{"formula": "holmium tin selenide (Ho3SnSe2)", "sg": "No. 12", "case": "no spin", "xc": "r2SCAN+rVV10", "volume per atom [Å3/atom]": 25.2}
{"formula": "LaHfF7", "sg": "P21", "xc": "r2SCAN", "ΔE_f [eV atom⁻¹]": -4.24}
{"formula": "Cu2ZnIn2S5", "sg": "Cm", "case": "As on S's site", "xc": "the study of a defect (r2SCAN, along one configuration coordinate)", "full width at half-maximum (FWHM) of the defect-related PL band at 300 K [eV]": 0.20}
{"formula": "yttrium ruthenium phosphide (YRu2P2)", "sg": "No. 139", "xc": "r2SCAN", "shear modulus [GPa]": 107, "Young's modulus [GPa]": 267}
{"formula": "Ho-Ga compound HoGa3", "sg": "No. 194", "xc": "r2SCAN+rVV10", "ΔE_f [eV atom⁻¹]": -0.59}
{"formula": "barium lanthanum zinc oxide (BaLa2ZnO5)", "sg": "No. 140", "xc": "r2SCAN+rVV10", "volume per atom [Å3/atom]": 15.2, "lab value": "volume 15.38 Å³/atom (diffraction)"}
{"formula": "barium chromium hafnium oxide (Ba24CrHf5O36)", "sg": "No. 2", "xc": "r2SCANh", "volume per atom [Å3/atom]": 18.0}
{"formula": "ZrNbO4F", "sg": "P2221", "xc": "DD-r2SCANH with spin-orbit coupling", "lowest direct band-to-band transition energy minus band gap in DD-r2SCANH [eV]": 0.03}